Computed values

* cubic Li2RhGa in #216: optB88-vdW lowest zone-center optical phonon frequency (negative if imaginary) 172.5 cm-1
* trigonal Co7Pd3 in #156, under uniaxial strain of +1% in the [1-100] direction: DFT (PBE) net magnetization 1.31 μB per atom
* trigonal Pd4Au3Ag2In3 in #164: SCAN DOS near E_F (about ±0.4 eV) 0.326 states/eV per atom
* Li4CaCdGe2 in R-3m, +2% biaxial strain in the (0001) plane: SevenNet-0 (machine-learned potential) V/N 18.4 Å³/atom
* tetragonal Sr2ZrTiO6 in #87, under uniaxial strain of -0.75% in the [110] direction: PET-MAD-S 1.6+D3(BJ) (machine-learned potential) total energy per atom referenced to zero strain 0.613 meV per atom, σ (uniaxial, tension positive) -2.032 GPa
* monoclinic Ti5SnC6 in #12: DFT (r2SCAN) formation energy from the elements -0.52 eV/atom
* trigonal TaMo2N3 in #164, under 6 GPa: DFT (r2SCAN) ΔV/V_0 -1.699 %
* trigonal PbSiP2 in #156: RPBE+D3 formation energy from the elements 0.02 eV/atom
* monoclinic MoReS4 in #8: r2SCAN+rVV10 (remark: doubtful: it includes the strain energy of another functional's geometry) formation energy from the elements -0.73 eV/atom
* GeBi2Te4, sheet: WC lowest zone-center optical phonon frequency (negative if imaginary) 29.11 cm-1
* CsPbI2Br in Pmmm, started as P21/m: DFT (PBE) (remark: doubtful: it includes the strain energy of another functional's geometry) formation energy from the elements -1.20 eV/atom
* ScGaN2 in P4/mmm, at 6 GPa: DFT (PBEsol) (remark: without LO-TO splitting) highest Γ-point phonon frequency 569 cm-1
* monoclinic HZO (HfZrO4) in #11: DFT (PBE) theoretical smallest direct gap 4.380 eV
* tetragonal TaSbO5 in #107, under 2 GPa: DFT (r2SCAN) (remark: doubtful) hole effective mass m_h* harmonically averaged over directions 1.444 m0
* hexagonal ZrVN2 in #187: DFT (PBE) V/N 10.3 Å³/atom
* LaYTa2O8 in P2, -0.5% uniaxial strain along [010]: DFT (PBE) longest La bond length in the first coordination shell 2.665 Å
* monoclinic SnMo3Te8 in #6: rVV10 mean Sn-site bond distance (CN = 8) 3.094 Å
* rock-salt zinc oxide in #225, -0.5% biaxial strain parallel to (001): rigid-ion Morse (force field) total energy per atom referenced to zero strain 0.517 meV per atom, average in-plane normal stress (+ tensile, − compressive) -1.854 GPa
* purple gold (AuAl2), under 10 GPa: DFT (r2SCAN) DOS near E_F (about ±0.2 eV) 0.279 states/eV per atom, mean Fermi velocity ⟨v_F⟩ 11.38 10⁵ m/s
* monoclinic Ga4Al4N7P in #8, +1.2% biaxial strain parallel to (010): DFT (PBEsol) lattice constant a 22.02 Å, lattice parameter b 3.204 Å, lattice parameter c 5.670 Å, ρ_calc 4.429 g/cc, average nearest-neighbor distance 1.939 Å, shortest Ga–X distance (X in the first shell) 1.958 Å
* trigonal GaAl2N3 in #156: DFT (r2SCAN) lowest zone-center optical phonon frequency (negative if imaginary) 153.2 cm-1, orientationally averaged electronic relative permittivity ε_r,∞ 4.604
* tetragonal CdZn4S5 in #119: MACE-MPA-0 (machine-learned potential) G_H 27.17 GPa, isotropic Young's modulus in the Voigt–Reuss–Hill (VRH) scheme 71.72 GPa, c11 112.1 GPa, c12 28.91 GPa, c13 56.42 GPa, c33 90.09 GPa
* In2Ga2S2TeSe in P3m1: PBEsol+D3(BJ) (remark: doubtful: it includes the strain energy of another functional's geometry) relative energy E_rel (reference: P31m ordering) 3.467 meV per atom
* rock-salt cesium chloride in #225: DFT (PBE) theoretical smallest direct gap 4.952 eV; vs observed: CsCl (Pm-3m): band gap 8.3 eV
* monoclinic Ge2Bi2Te5 in #8: DFT (PBE) lattice constant a 13.86 Å, lattice parameter b 6.198 Å, lattice parameter c 9.786 Å, ρ_calc 6.556 g/cc, average nearest-neighbor distance 2.883 Å, conventional-cell β 133.6 deg; vs observed: Ge2Bi2Te5 (trigonal, P-3m1): density 7.28 g/cm³ (87 K, calculated from lattice parameters)
* orthorhombic Ga2AlP3 in #21, +3% biaxial strain parallel to (010): PET-OMAD-S (machine-learned potential) V/N 20.8 Å³/atom
* chalcopyrite CuGaSe2 in I-42d: WC lowest zone-center optical phonon frequency (negative if imaginary) 48.67 cm-1
* Nb2S5 in C2/m: DFT (PBE) ρ_calc 2.651 g/cc, average nearest-neighbor distance 2.303 Å, lattice constant a 9.837 Å, lattice parameter b 8.314 Å, lattice parameter c 6.746 Å, conventional-cell β 128.2 deg
* monoclinic MoIrGe2 in #4: DFT (r2SCAN) theoretical energy band gap 0.00 eV
* orthorhombic BaPbTi2O6 in #25: hybrid DFT (HSE06) theoretical smallest direct gap 4.048 eV
* monoclinic GeSi5N8 in #6, -2.25% biaxial strain parallel to (100): HSE06@PBE theoretical energy band gap 5.78 eV
* orthorhombic PbSi2C3 in #44, under uniaxial strain of +2.4% in the [010] direction: DFT (PBE) longest C bond length in the first coordination shell 1.947 Å, average strain perpendicular to the loading direction -0.430 %